{"formula": "rocksalt TbN", "xc": "r2SCAN+D3", "bulk modulus [GPa]": 175, "experiment": "bulk modulus = 176 GPa (high-pressure X-ray powder diffraction to 43 GPa)"}
{"formula": "Tl4CdI6", "sg": "P4/mnc", "xc": "HSE06+D3", "E_f [eV/atom]": -0.7}
{"formula": "Ba8Sn4S15", "sg": "Pca21", "xc": "HSE06", "E_f [eV/atom]": -1.6}
{"formula": "ScAu2", "sg": "I4/mmm", "xc": "RPBE", "E_f [eV/atom]": -0.8, "experiment": "formation enthalpy = -250.2 kJ/mol (high-temperature direct synthesis calorimetry)"}
{"formula": "TbPO4", "sg": "I41/amd", "xc": "r2SCAN+D4", "maximum phonon frequency at Γ with the non-analytical term correction [1/cm]": 1189}
{"formula": "MoSi2-type Hf2Cu", "sg": "I4/mmm", "xc": "BLYP", "atomic volume [Å3/atom]": 20, "experiment": "volume = 18.64 Å³/atom (diffraction)"}
{"formula": "CeRu2Si2", "sg": "I4/mmm", "xc": "optB88-vdW", "spin magnetic moment μ_S on the cerium atom [μB]": 0.00}
{"formula": "NaCl-type BaO", "xc": "RPBE", "shear modulus of a randomly oriented polycrystal [GPa]": 32.4, "E (polycrystalline average) [GPa]": 82.7, "orientation-averaged Poisson's ratio": 0.276, "C11 [GPa]": 98.3, "C12 [GPa]": 43.1, "C13 [GPa]": 43.1, "experiment": "shear modulus = 36 GPa (298 K), Poisson's ratio = 0.287 (rock salt, 296 K, adiabatic, Hill average of single-crystal constants, ultrasonic pulse), C11 = 125.7 GPa (single crystal, 293 K, ultrasonic), C12 = 48.1 GPa (single crystal, 293 K, ultrasonic)"}